| Compound | Symmetry | System | Theory | Remark | Result | measured |
|---|---|---|---|---|---|---|
| ZnIn2Se4 | P-42m | - | HSE06 | - | formation energy per atom -0.73 eV atom⁻¹ | - |
| Os4Sb4Te3S | P1, no. 1 | - | MS-PBEl | - | electron effective mass 0.59 mₑ | - |
| Sn2ZnSr | P21/m, no. 11 | (010) surface plane, 4.5-Å-thick slab | BEEF-vdW | - | E_vac − EF 4.15 eV | - |
| GaInZn2Ag2S6 | P1, no. 1 | - | r2SCAN | - | onset of the high-absorption region (α ≥ 10/μm) 3.080 eV; R at 589 nm 21.02 %; real part of the complex refractive index at 589 nm 2.677; k (589 nm) 0.193; real part of the complex refractive index at 193 nm 2.440; k (193 nm) 1.585 | - |
| lithium niobite (LiNbO2) | - | - | MS0 | - | calculated maximum bandgap in the neighbourhood of the Fermi energy 1.926 eV; calculated highest occupied to lowest unoccupied eigenvalue gap 1.926 eV | - |
| ordered Ge0.75Si0.25 | Pmm2, no. 25 | substitutional indium on the germanium site (next to 4 Ge), 1/24 substitution | MACE-MPA-0 (machine-learned potential) | - | substitution energy E_sub 0.72 eV | - |
| Ga2PtRh4Fe | P4/mmm, no. 123 | - | PBEsol | - | magnetic moment per atom 0.49 μ_B/atom | - |
| CuNiMo | P-6m2, no. 187 | - | PBEsol | - | min. optical phonon freq. at Γ (imag. as negative) 111.4 1/cm | - |
| InAgCa2 | Fm-3m, no. 225 | (110) surface plane, 10.5-Å-thick slab | HSE06 | - | calculated energy band gap 0.00 eV | - |
| Pd2Nb | I4/mmm, no. 139 | - | SCAN+rVV10 | doubtful: it includes the strain energy of another functional's geometry | formation energy per atom -0.46 eV atom⁻¹ | - |
| Ga2ZrSc2 | P4/mbm, no. 127 | substitutional tin on the gallium site, 1/12 substitution | LDA | - | DOS within ~0.4 eV of EF 1.142 states/eV per atom | - |
| Y6In5Ga | Cmmm | - | PBEsol | - | Debye temperature derived from elastic moduli 223.3 K | - |
| Ta4V3C7 | R-3m | P substituting for C (site 4 of 4), 4.76% P | r²SCAN+SOC | - | DOS within ~0.4 eV of EF 0.451 states/eV per atom | - |
| Al6Zn2Rh | P-62m, no. 189 | (10-10) surface plane, 12.3-Å-thick slab | HSE06 | doubtful: it includes the strain energy of another functional's geometry | γ_surf 0.87 J m-2 | - |
| Al3InP2As2 | Cm, no. 8 | (010) surface plane, 8.0-Å-thick slab | r²SCAN+D3(BJ) | - | ionization energy 5.71 eV | - |
| manganese monogermanide | P6/mmm, no. 191 | - | PBEsol | - | magnetic moment per atom 0.90 μ_B/atom | MnGe (B20, P213): saturation moment per atom = 0.95 μB (in a saturating field, 5 K, approximate; field-induced technical saturation above about 13 T, helimagnet, magnetization curves) |
| InPt3La2Si4 | C222, no. 21 | substitutional germanium on the silicon site (site 3 of 3), 1/12 substitution | r2SCAN | - | DOS within ~0.4 eV of EF 0.298 states/eV per atom | - |
| SrCuLuSe3 | Cmcm, no. 63 | - | PBEsol | - | D_calc 6.826 g/cm^3; mean nearest-neighbour distance 2.594 Å; unit-cell edge length a 3.995 Å; cell parameter along the b axis 13.32 Å; c-axis lattice parameter 10.30 Å; average distance between Sr and its 6 nearest neighbours 3.113 Å | a = 4.05, b = 13.457, c = 10.402 Å (on the paper's own axes) |
| Zn4AuRh3 | Pmmm, no. 47 | substitutional nickel on the zinc site (next to 4 Au and 4 Rh), 1/16 substitution | WC | doubtful: it includes the strain energy of another functional's geometry | substitution energy E_sub 1.27 eV | - |
| CoIr3 | Imm2, no. 44 | (100) surface plane, 6.7-Å-thick slab | HSE12s | - | DOS within ~0.2 eV of EF 0.417 states/eV per atom; spin polarization P close to the Fermi level -17.32 %; highest spin magnetic moment among all atomic sites 2.636 μB | - |
| Ga5Co4Rh | P4/mmm, no. 123 | (110) surface plane, 4.1-Å-thick slab | HISS | - | calculated energy band gap 0.00 eV | - |
| ScLi3B2O6 | P21/c, no. 14 | - | DD-RSH-CAM | - | calculated maximum bandgap in the neighbourhood of the Fermi energy 9.380 eV; calculated highest occupied to lowest unoccupied eigenvalue gap 9.380 eV | - |
| In6Au3Ba3SiGe2 | Fmm2, no. 42 | - | PET-OMat-S (machine-learned potential) | - | formation energy per atom -0.50 eV atom⁻¹ | - |
| stannite CZGS | - | substitutional ruthenium on the copper site, 1/8 substitution | r2SCAN | - | total spin moment ms of the cell 3 μB; highest spin magnetic moment among all atomic sites 1.783 μB | - |